Simulation summary

With r²SCAN, we obtain for Be2Si2As3P [Pm] a shear modulus (Hill average) of 63.07 GPa, a Young's modulus (Hill average) of 151.1 GPa, an energy of mixing from BeSiP2 and BeSiAs2 in the Pmn21 structure of 2.032 meV/atom, a Poisson's ratio (Hill average) of 0.198, a longitudinal speed of sound in a polycrystal of 6.725 km/s and a transverse speed of sound in a polycrystal of 4.128 km/s.
With PET-OMAD-S (machine-learned potential), we obtain for Ag$_{2}$SnSe$_{2}$Te [Cmc2$_{1}$, #36] a bulk modulus of 46 GPa.
With TASK, we obtain for Sb$_{\mathrm{Se}}$ in RbLiZnSe$_{2}$ [I-4m2, #119] (1 in every 18 substituted) a net spin moment of the cell of 1 μB and a largest spin moment on one atom of 0.329 μB.
With r2SCAN+rVV10, we obtain for Li$_{\mathrm{Mg}}$ in MgC$_{2}$O$_{4}$ [P2$_{1}$/c, #14] (1 in every 4 substituted) a net spin moment of the cell of 1 μB and a largest spin moment on one atom of 0.119 μB.
Experiment gives Li2O (Fm-3m) a volume of 8.18 Å³/atom (diffraction). Calculations on Li$_{2}$O [P4$_{2}$/mnm, #136] with MACE-MPA-0 (machine-learned potential) yield a volume of 9.8 Å³ per atom.
With BEEF-vdW, we obtain for V$_{\mathrm{Pd}}^{0}$ (site 1 of 3) in Sr$_{2}$Pd$_{4}$GeAs$_{3}$ [P-4m2, #115] (supercell size: 30 atoms, reference: pure elements) (remark: doubtful: it includes the strain energy of another functional's geometry) a formation energy of 0.97 eV.
With PBEsol, we obtain for Cd$_{4}$Se$_{2}$STe [Cm, #8] (remark: doubtful: the gap is so narrow that the bands may be inverted) a mean electron effective mass of 0.05 electron masses.
Calculations on Ba$_{2}$UMnS$_{6}$ [Fm-3m, #225] with PBEsol (remark: doubtful) yield a largest spin moment on one atom of 3.639 μB.
Calculations on LaRuFeP$_{2}$ [I-4m2, #119] with PBEsol (remark: without LO-TO splitting) yield a highest zone-center phonon frequency of 425 cm⁻¹.
Calculations on a (010)-oriented Ti$_{5}$Nb surface [Amm2, #38] (t$_{film}$ = 6.5 Å) with r2SCAN+D3(BJ)-ATM yield a work function of 3.33 eV.
Calculations on the (100) surface of TiAl2 [Pmmn] (7.7 Å film) with PBEsol yield a work function of 3.82 eV.
Calculations on GdTaO4 [P2/c] with PBEsol yield a shortest distance between two atoms of 1.871 Å.
With HSE06, we obtain for Ta$_{3}$Co$_{6}$AsP$_{5}$ [C2/m, #12] (near configuration) a density of states within about 0.4 eV of the Fermi level of 0.367 states/eV per atom.
With HISS, we obtain for a (100)-oriented MgGa$_{2}$Al$_{2}$ surface [I4/mmm, #139] (t$_{film}$ = 10.3 Å) (remark: doubtful) a density of states within about 0.2 eV of the Fermi level of 0.310 states/eV per atom.
With PBEsol, we obtain for Zn$_{\mathrm{Cd}}$ in H$_{2}$Cd$_{2}$SO$_{6}$ [C2/c, #15] (1 in every 8 substituted) (remark: doubtful: the cell isn't fully relaxed) a substitution energy of -0.34 eV.
With PBEsol, we obtain for a (100)-oriented SmOBr surface [P4/nmm, #129] (t$_{film}$ = 7.8 Å) a density of states within about 0.2 eV of the Fermi level of 2.209 states/eV per atom, a spin polarisation near the Fermi level of 100 % and a largest spin moment on one atom of 4.988 μB.
With PBEsol, we obtain for Au substituting for Cu in Pt7Cu2 [P-31m] (1 in 6) a substitution energy of 0.56 eV.
With HSE06, we obtain for a (010)-oriented Ba$_{2}$Bi$_{2}$O$_{2}$Te$_{3}$ surface [C2/m, #12] (t$_{film}$ = 6.5 Å) (remark: doubtful: it includes the strain energy of another functional's geometry) a surface energy of 0.62 J/m².
With MS-B86bl, we obtain for Ag$_{2}$AlGaSe$_{4}$ [Pc, #7] a theoretical band gap of 1.22 eV.
Calculations on In$_{\mathrm{Cd}}$ in CsMg$_{2}$Cd$_{2}$As$_{3}$ [Pmmm, #47] (1 in every 8 substituted) with r2SCAN+rVV10 (remark: doubtful: it includes the strain energy of another functional's geometry) yield a substitution energy of 0.65 eV.
As measured, SiSe2 (phase not stated) has a band gap of 2.4 eV. Calculations on orthorhombic SiSe2 [Ibam] with B3LYP yield a theoretical widest gap near the Fermi level of 3.004 eV and a theoretical gap between filled and empty levels of 3.004 eV.
Calculations on a (10-10)-oriented Ta$_{2}$Fe$_{3}$Co surface [P6$_{3}$/mmc, #194] (t$_{film}$ = 8.1 Å) with MACE-MPA-0 (machine-learned potential) yield a surface energy of 2.64 J/m².
Calculations on a (100)-oriented ordered Mn$_{2}$Ga$_{0.5}$Al$_{2.5}$ surface [C2/m, #12] (t$_{film}$ = 11.8 Å) with PBEsol+DMFT yield a largest lasting moment of a d shell in the paramagnet of 3.562 μB and a largest instantaneous moment of a d shell of 3.686 μB.
With MACE-MPA-0 (machine-learned potential), we obtain for a (010)-oriented NiCu$_{5}$ surface [Amm2, #38] (t$_{film}$ = 5.0 Å) a surface energy of 1.62 J/m².